Computed values

| Crystal | Symmetry | System | measured | Method | Remark | Result |
|---|---|---|---|---|---|---|
| α-cristobalite silica | - | -1.2% biaxial strain in the (001) plane | - | DFT-PBE | - | out-of-plane strain ε_⊥ for the (001) orientation -0.249 % |
| hexagonal ScInS3 | P63/mmc | - | - | DFT (LDA) | - | lowest zone-centre optic mode frequency (negative when imaginary) 41.00 1/cm |
| hexagonal Ga2TeSe | P-6m2 | -1% uniaxial strain along [1-100] | GaTe0.5Se0.5 (alloy, monoclinic, C2/m): band gap 1.8 eV (nanostructure, photoluminescence) | HSE06@PBE | - | calculated bandgap 0.8 eV |
| cubic SrF2 | Fm-3m | - | volume 16.26 Å³/atom (diffraction) | DFT-r2SCAN | - | mean atomic volume 16 Å3/atom |
| monoclinic Fe2Mn | C2/m | -2.4% uniaxial strain along [001] | - | MACE-MPA-0 (machine-learned potential) | doubtful | mean atomic volume 10 Å3/atom |
| ZrSi5N8 | R-3m | - | - | SevenNet-l3i5+D3(BJ) (machine-learned potential) | - | formation energy from the elements -1.0 eV atom⁻¹ |
| rhombohedral Ga7Te10 | R32 | at 4 GPa | - | DFT-PBEsol | - | calculated E_g^dir 0.738 eV |
| Hf2SSe3 | - | sheet, +1.5% biaxial strain in its plane | - | HSE06@PBE | - | calculated bandgap 1.7 eV |
| HgZnSe2 | P3m1 | +1.6% biaxial strain in the (10-10) plane, other dimensions held | - | DFT (LDA) | doubtful: the gap is so narrow that the bands may be crossed or inverted | calculated E_g^dir 0.040 eV |
| delafossite CuRhO2 | R-3m | +3.6% biaxial strain in the (0001) plane | - | PET-OMAD-S (machine-learned potential) | without LO-TO splitting | highest Γ-point phonon frequency 693 1/cm |
| Li2CdSiSe4 | I-4 | +1.2% biaxial strain in the (001) plane | - | DFT-PBEsol | - | length of lattice vector a 5.982 Å; c-axis lattice parameter 10.80 Å; ρ 4.042 g/cc; mean nearest-neighbour distance 2.402 Å; smallest first-neighbour distance of selenium 2.288 Å; longest Se bond length in the first coordination shell 2.638 Å |
| CuGaPCl | I212121 | - | - | DFT-PBE | - | calculated E_g^dir 1.019 eV |